DFT results

1T-TiSe2 (P-3m1) was studied in r2SCAN+rVV10, where its cell volume per atom equals 22.1 Å³/atom. Measurements on it find a volume of 21.60 Å³/atom (diffraction).